Simulation summary

C₃PO₂ (P1) by r2SCAN+rVV10 → magnetic moment 0.00 μB/atom
LaMnNi₄ (Cmmm) by DFT-r2SCAN → magnetic moment 0.82 μB/atom
MnAl2 (I4/mmm), no spin by DFT-r2SCAN → formation energy -0.06 eV/atom
TmRu₃B₂ (P6/mmm), compare: mixture by DFT (LDA) (remark: 4f levels left out) → volume in LDA 12.43 Å³ per atom, formation energy in LDA -0.484 eV per atom [lab value: volume = 12.97 Å³/atom (diffraction)]
K₂Ca₃Bi₃ (P6₃/mcm) by DFT-PBE → formation energy -0.62 eV/atom
Li4Cr2H13 (C2/m) by DFT-r2SCAN → largest atomic moment 1.16 μB, magnetisation 0.00 T, lead of parallel spins over the best other order -11 meV per magnetic atom
Li2Ti2WOF14 (Cc) by r2SCAN+rVV10 → formation energy -3.29 eV/atom
ordered Mg₀.₅Zn₀.₅S (R3̄m) by HSEsol → calculated least direct gap 2.55 eV, density 3.86 g/cm³, energy above competing phases 161 meV/atom
ordered Cs₀.₅Rb₀.₅Au (I4₁/amd) by DFT-PBE → formation energy -0.28 eV/atom
Hf₂Rh₂BiAs (P4̄m2) by DFT-r2SCAN → volume 20.0 Å³/atom
Sr3CoPdO5 (C2/c) by r2SCAN+U → lead of parallel spins with both orders on one structure -24.1 meV per magnetic atom, change of the lead of parallel spins for each 1% more volume 0.33 meV per magnetic atom, excess volume of parallel spins over the opposed order 0.03 %, size of the moments with parallel spins over that in the opposed order 1.03
La₃ScSb₂As₃ (P6₃/mcm) by DFT-r2SCAN → volume 26.4 Å³/atom
Cs₄HgAs₂ (R3̄m) by r2SCAN+rVV10 → volume 46.3 Å³/atom
CuFeCl₄ (I4̄) by DFT-r2SCAN → largest atomic moment 3.71 μB, magnetisation 0.00 T, lead of parallel spins over the best other order -1 meV per magnetic atom
YRu₅Si₃B (P4/nmm), without spin polarization by DFT-r2SCAN → Young's modulus 276 GPa
ZnGe(PO4)2 (C2/m) by DFT-HSE06 → calculated band gap 5.24 eV